{"formula": "orthorhombic K2Se3 (potassium triselenide)", "sg": "Cmc2_1, No. 36", "xc": "r2SCAN+rVV10", "shear modulus [GPa]": 12, "Young's modulus [GPa]": 30}
{"formula": "orthorhombic BBa3N3", "sg": "P2_12_12_1, No. 19", "xc": "r2SCAN meta-GGA", "magnetic moment [μB per atom]": 0.00}
{"formula": "cubic Ge2Hg2O7", "sg": "Fd-3m, No. 227", "xc": "r2SCAN+rVV10", "plasma frequency along a [eV]": 1.06, "plasma frequency along b [eV]": 1.06, "plasma frequency along c [eV]": 1.06, "highest plasma frequency of any direction [eV]": 1.06}
{"formula": "monoclinic AcO3Tl", "sg": "P2_1/m, No. 11", "xc": "r2SCAN meta-GGA", "shear modulus [GPa]": 33, "Young's modulus [GPa]": 87}
{"formula": "CuPt-ordered InGaP2", "sg": "R3m", "xc": "r2SCAN meta-GGA", "calculated least direct gap [eV]": 1.09, "measured": "band gap = 1.85 eV (CuPt-ordered, 298 K, ordered alloy, smallest gap observed)"}
{"formula": "trigonal CaCl2O2", "sg": "P-3m1, No. 164", "xc": "HSE06 hybrid DFT", "calculated band gap [eV]": 3.52}
{"formula": "tetragonal Bi2HfNb", "sg": "P4/nmm, No. 129", "xc": "r2SCAN+D4", "shear modulus [GPa]": 20, "Young's modulus [GPa]": 52}
{"formula": "monoclinic HfO6Te2", "sg": "P2_1/c, No. 14", "xc": "r2SCAN+rVV10", "formation energy [eV per atom]": -1.98}
{"formula": "rhombohedral GeMn3N8ReZn3", "sg": "R3m, No. 160", "case": "double counting: fixed, bands: r2scan, kelvin: 600, wavelength: 5000", "xc": "r2SCAN+DMFT at 600 K with no U on the anions and a fixed double counting, paramagnetic, from the conductivity under 0.5 eV", "plasma energy of the conductivity under 0.5 eV by DMFT [eV]": 1.38}
{"formula": "α-MgCl2", "sg": "R-3m", "xc": "r2SCAN+rVV10", "bulk modulus [GPa]": 24}
{"formula": "tetragonal BaMoO4 (barium molybdate)", "sg": "I4_1/amd, No. 141", "xc": "r2SCAN meta-GGA", "density [g/cm³]": 4.30, "energy above competing phases [meV/atom]": 35, "cohesive energy [eV/atom]": 5.90, "measured": "BaMoO4 (I41/a): density = 4.975 g/cm³ (298 K)"}
{"formula": "α-quartz germania", "sg": "P3_121, No. 152", "xc": "r2SCAN meta-GGA", "formation energy [eV per atom]": -1.76, "measured": "formation enthalpy = -550 kJ/mol (298 K, thermochemical tables)"}
{"formula": "orthorhombic S10Sn4Y9", "sg": "Cmmm, No. 65", "xc": "r2SCAN meta-GGA", "ratio of the second-greatest to the greatest of the three principal plasma energies": 1, "share of sunlight that a flat surface absorbs [%]": 57, "transmittance of daylight through a film 200 nm thick [%]": 0.00, "plasmonic quality −ε1/ε2 at 555 nm": 0.00, "reflectance at 555 nm [%]": 30, "contrast of the reflectance between polarisations at 555 nm [points]": 5}
{"formula": "tetragonal BiHf2Ir2RhSb2Ti", "sg": "I-4m2, No. 119", "xc": "r2SCAN meta-GGA", "magnetic moment [μB per atom]": 0.00}
{"formula": "monoclinic aluminium niobate", "xc": "HSE06 hybrid DFT", "calculated band gap [eV]": 5.22}
{"formula": "triclinic Al6As4O15", "sg": "P-1, No. 2", "xc": "r2SCAN meta-GGA", "shear modulus [GPa]": 38, "Young's modulus [GPa]": 97}